Calculated properties

Within DFT-PBEsol, monoclinic YLuO₃ (C2/m) (remark: doubtful) is found to have a m_e* of 0.46 m₀.
A neutral Ge-on-Si antisite defect (GeSi) (site 2 of 2) in tetragonal ordered Ge₀.₅Si₂.₅N₄ (I4̄) (28-atom supercell, referenced to the pure elements) was studied in DFT (r2SCAN) (remark: doubtful: it includes the strain energy of another functional's geometry), where its energy of formation equals 2.5 eV.
The (010) surface of Hf2ZrTi2N5 (Imm2) (4.4 Å film) was studied in DFT-PBEsol, where its surface formation energy equals 1.6 J/m2.
ZrSiC2 (P3m1) was studied in DFT (LDA) (remark: doubtful: it includes the strain energy of another functional's geometry), where its E_form equals 0.0 eV atom⁻¹.
Within DFT-PBE, a neutral S-on-Te antisite defect (STe) in a sheet of WSTe (36 atoms per supercell) (remark: doubtful) is found to have an E_vac − E_VBM of 4.3 eV.
Within PBE+D3(BJ), NbSnS2Se2 (Cm) is found to have a V/N of 22 Å3/atom.
Within HSE06@PBE, rocksalt NaBr (001) (9.1-Å-thick slab) is found to have a computed bandgap of 5.3 eV. When bulk NaBr (Fm-3m) is measured, the band gap is 7.1 eV.
rhombohedral InLuO₃ (0001) (R3̄) (9.8-Å-thick slab) was studied in DFT-PBEsol, where its EA equals 1.7 eV.
tetragonal InCa (100) (I4/mmm) (7.3-Å-thick slab) was studied in DFT-PBEsol, where its electronic density of states near the Fermi level (within about 0.2 eV) equals 0.773 states/eV per atom.
Within WC, a neutral vacant O site (VO) (next to 1 Cd and 2 Sn) in monoclinic SnCdO₃ (C2/m) (30-atom supercell, referenced to the pure elements) (remark: doubtful: it includes the strain energy of another functional's geometry) is found to have an energy of formation of 3.5 eV.
Within DFT-PBEsol, NbSnS4 (P-3m1) is found to have an electronic density of states near the Fermi level (within about 0.4 eV) of 0.307 states/eV per atom.
Within DFT (LDA), monoclinic ordered BiSbS₁.₅TeSe₀.₅ (Cm) is found to have a V/N of 27 Å3/atom.
tetragonal ordered CsBr₀.₅Cl₀.₅ (P4/mmm) was studied in DFT-PBEsol, where its mass density equals 4.392 g/cc, its mean nearest-neighbour (NN) spacing equals 3.604 angstrom, its average distance between Cl and its 8 nearest neighbours equals 3.604 angstrom and its average distance between Br and its 8 nearest neighbours equals 3.604 angstrom.
Within DFT (LDA), a (100) film of PtMo (thickness ≈ 11 Å, indexed as {0001} in the underlying hexagonal cell) is found to have a work function Φ of 5.4 eV.
Within DFT-PBE, rhombohedral AlScO₃ (112̄0) (R3c) (10.1-Å-thick slab) is found to have an EA of 2.7 eV.
rhombohedral PbMgO₃ (112̄0) (R3c) (10.8-Å-thick slab) was studied in rev-vdW-DF2 (remark: doubtful: it includes the strain energy of another functional's geometry), where its surface formation energy equals 1.4 J/m2.